Calculated properties

Task: estimate the HSE06 result for Lu2NbVO8 (space group I-4m2).
Answer: calculated direct band gap 5.050 eV

Q: What does HSE06+D3(BJ) give for Mo₄S₆TeSe (space group Pm, monoclinic)?
A: The calculated direct band gap is 1.415 eV.

Q: What does r2SCAN0 give for Ga₅InAsP₅ (space group P3m1, trigonal)?
A: The calculated direct band gap is 2.135 eV.

Task: estimate the LDA result for C₁₆H₂₂O₈ (space group P1̄, triclinic) (at 2 GPa).
Answer: calculated direct band gap 2.520 eV

Task: estimate the rVV10 result for COSe (space group R3m, rhombohedral) (+4.5% biaxial strain in the (10-10) plane).
Answer: calculated direct band gap 3.813 eV

Q: What does HSE06+D3 give for C₁₄H₄Te₁₂ (space group P1̄, triclinic)?
A: The calculated direct band gap is 1.220 eV.

Q: What does AM05 give for CaSeF (space group C2/m)?
A: The calculated direct band gap is 2.466 eV.

Q: What does GLLB-SC give for the zirconium titanium tin sulfide ZrTiSnS₆ (space group R3, rhombohedral) (+2% biaxial strain in the (0001) plane)?
A: The calculated direct band gap is 1.585 eV.

Task: estimate the mTASK result for CSe₂ (space group P4₂/mnm, tetragonal) (at 3 GPa).
Answer: calculated direct band gap 2.549 eV

When unstrained CsYHgSe3 (Cmcm) is measured, the band gap is 2.54 eV (single crystal, (001) face, single-crystal optical absorption).
Task: estimate the HSE06 result for CsYHgSe3 (space group Cmcm) (-0.75% uniaxial strain along [010]).
Answer: calculated direct band gap 2.386 eV, strain energy 0.185 meV per atom and σ (uniaxial, tension positive) -0.219 GPa

Q: What does GW (G0W0@r2SCAN) give for the indium gallium phosphide In₆GaP₇ (space group R3, rhombohedral)?
A: The calculated direct band gap is 1.478 eV.

When AgSbO3 (Fd-3m) is measured, the band gap is 2.3 eV (powder, spectroscopic ellipsometry).
Task: estimate the r2SCANh result for ilmenite AgSbO₃.
Answer: calculated direct band gap 1.446 eV

Task: estimate the HSE06 result for CaTe₂O₅ (space group C2/c, monoclinic).
Answer: calculated direct band gap 4.494 eV

Experiment gives BaAlBO3F2 (P-62c) an optical gap of 7.52 eV (UV absorption edge).
Task: estimate the r2SCAN result for BaAlBO3F2 (space group P63/m).
Answer: calculated direct band gap 7.480 eV

Experiment gives CsH (Fm-3m) a band gap of 4.4 eV (at zero pressure).
Task: estimate the r2SCAN result for the cesium hydride CsH (space group Pm3̄m, cubic) (+3% biaxial strain in the (111) plane).
Answer: calculated direct band gap 3.062 eV

Task: estimate the r2SCAN+D3(BJ) result for C₃H₃BrN₂O₃ (space group P2₁/m, monoclinic) (-0.5% biaxial strain in the (001) plane).
Answer: calculated direct band gap 3.295 eV